Computed values

Formula & Space group & System & Functional & Remark & Result & measured \\
\hline
BSb & - & Ge replacing B in a sheet, sublattice concentration 1/16 & RPBE & - & IP 4.42 eV & - \\
ZnGeN$_{2}$ & P3m1, No. 156 & C replacing N (next to 1 Ge and 3 Zn), sublattice concentration 1/18 & DFT (PBEsol) & doubtful: it includes the strain energy of another functional's geometry & ΔE$_{sub}$ 2.89 eV & - \\
WSiC$_{2}$ & P3m1, No. 156 & B replacing Si (site 1 of 3), 11.1% B substitution & DFT (PBEsol) & - & mean density of states in a window of roughly ±0.4 eV centred on E$_{F}$ 0.332 states/eV per atom & - \\
Sb$_{2}$Ge$_{3}$O$_{9}$ & - & nanosheet & WC & - & E$_{vac}$ − E$_{CBM}$ 2.26 eV & - \\
NbSnS$_{4}$ & C2/m, No. 12 & nanosheet, 1-layer & PBE+D3(BJ) & doubtful & work function φ 5.52 eV & - \\
(100)-oriented FeB-type HfSi surface & - & 3.4 Å slab & DFT (r2SCAN) & - & theoretical bandgap 0.00 eV & - \\
Sc$_{2}$GaAlO$_{6}$ & R3, No. 146 & neutral Al interstitial, 40-site supercell, all Δμ = 0 relative to the elemental phases & DFT (PBEsol) & - & defect formation enthalpy ΔH$_{f}$ 3.78 eV & - \\
(10$\bar{1}$1)-oriented PdNi$_{4}$ surface & R$\bar{3}$m, No. 166 & 8.8 Å slab & DFT (PBEsol) & - & work function φ 4.93 eV & - \\
Ge$_{2}$Sc$_{2}$Te$_{5}$ & P$\bar{3}$m1, No. 164 & Mg replacing Sc, sublattice concentration 1/8 & MACE-MPA-0 (machine-learned potential) & doubtful: it includes the strain energy of another functional's geometry & ΔE$_{sub}$ 1.41 eV & - \\
AlGaCl6 & - & Pb substituting for Ga in a sheet, 1 in 4 & PBE0@PBE & - & theoretical largest gap near E$_{F}$ 3.059 eV; theoretical HOMO-LUMO energy gap ΔE$_{HL}$ 1.473 eV; net spin magnetic moment per cell 1 μ_B; largest local spin magnetic moment μ$_{spin}$ 0.198 μ_B & - \\
(100)-oriented CaCo$_{2}$P$_{2}$ surface & I4/mmm, No. 139 & 7.6 Å slab & DFT (PBEsol) & - & mean density of states in a window of roughly ±0.2 eV centred on E$_{F}$ 0.529 states/eV per atom; largest local spin magnetic moment μ$_{spin}$ 0.000 μ_B & - \\
(010)-oriented Sr$_{3}$As$_{4}$ surface & Fdd2, No. 43 & 8.9 Å slab & rev-vdW-DF2 & - & IP 3.43 eV & - \\
BiTaS$_{2}$Se$_{2}$ & Cm, No. 8 & - & PBE+D3(BJ) & - & lattice parameter a 12.42 Å; unit-cell edge length b 3.479 Å; c-axis lattice parameter 6.698 Å; density 7.150 g/cm3; mean nearest-neighbor separation 2.565 Å; lattice angle β of the conventional cell 100.9 deg & - \\
HfZrSe$_{2}$Te$_{2}$ & P2/m, No. 10 & - & LDA+SOC & - & mean density of states in a window of roughly ±0.4 eV centred on E$_{F}$ 0.276 states/eV per atom & - \\
WMoCuAl$_{5}$ & P4/mmm, No. 123 & neutral Cu antisite on the W site, 32-site supercell & DFT (PBE) & - & mean density of states in a window of roughly ±0.4 eV centred on E$_{F}$ 0.225 states/eV per atom & - \\
delafossite CuRhO$_{2}$ & - & neutral vacant Cu site, 28-atom simulation cell, +3% equibiaxial strain parallel to (0001) & DFT (PBE) & doubtful & net spin magnetic moment per cell 0.932 μ_B & - \\
Hf$_{2}$W$_{2}$C$_{3}$ & R$\bar{3}$m, No. 166 & neutral vacant C site (next to 3 Hf and 3 W), 28-site supercell, all Δμ = 0 relative to the elemental phases & DFT (PBE) & - & defect formation enthalpy ΔH$_{f}$ 1.29 eV & - \\
CdZnSe2 & P3m1 & (11-20) surface, 6.1 Å film & HSE06@PBE & - & E$_{vac}$ − E$_{CBM}$ 3.50 eV & - \\
(101)-oriented TlSe surface & I4/mcm, No. 140 & 10.3 Å slab & DFT (PBE) & - & IP 4.93 eV & - \\
YAl2InN4 & Cmmm & - & PET-OMat-S (machine-learned potential) & - & largest normal-mode wavenumber at the simulation cell's Brillouin-zone center 706.2 cm-1 & - \\
CdSn5O6 & Pmm2 & - & r²SCAN+D3(BJ) & - & lattice parameter a 3.787 Å; unit-cell edge length b 11.34 Å; c-axis lattice parameter 4.693 Å; density 6.608 g/cm3; mean nearest-neighbor separation 2.168 Å; average layer spacing d$_{avg}$ 4.693 Å & - \\
TiO$_{2}$ & P3$_{1}$21, No. 152 & - & DFT (PBE) & - & volume 20.1 Å3/atom & TiO2 (P42/mnm): volume 10.39 Å³/atom (diffraction) \\
ScInN2 & P3m1 & - & PW91 & doubtful & hole effective mass (harmonic mean over directions) 0.546 m_0 & - \\
WTiMo2Te8 & Pm & sheet, 2 layers & PBE+D3(BJ) & doubtful & work function φ 4.86 eV & - \\
(100)-oriented TaNbN$_{2}$ surface & Imm2, No. 44 & 4.4 Å slab & rev-vdW-DF2 & - & work function φ 4.25 eV & - \\
Sn2Pt2S7Se & Cm & - & r²SCAN+D3(BJ) & - & volume 21.7 Å3/atom & - \\
AsP & - & film with its surfaces parallel to the (11$\bar{2}$0) planes, approximately 9 Å thick, with Ge on the outermost As sites & revPBE & - & work function φ 4.65 eV & - \\
SnGeO$_{4}$ & Pmn2$_{1}$, No. 31 & - & HSE06+D3(BJ) & - & theoretical largest gap near E$_{F}$ 2.505 eV; theoretical HOMO-LUMO energy gap ΔE$_{HL}$ 2.505 eV & - \\
HgZn$_{2}$S$_{3}$ & P3m1, No. 156 & Se replacing S (site 5 of 6), sublattice concentration 1/18 & PET-OMAD-S (machine-learned potential) & - & ΔE$_{sub}$ 0.26 eV & - \\
Ba$_{4}$SrAl$_{9}$ & R3m, No. 160 & - & PET-MAD-S 1.6 (machine-learned potential) & - & bulk modulus 39 GPa & - \\
HfVO$_{4}$ & I4$_{1}$md, No. 109 & - & DFT (r2SCAN) & - & magnetic moment 0.17 Bohr magnetons per atom & - \\
Si4C3Ge & Amm2 & neutral Ge vacancy, 32-atom cell, from the pure elements & DFT (PBEsol) & doubtful: it includes the strain energy of another functional's geometry & defect formation enthalpy ΔH$_{f}$ -0.90 eV & - \\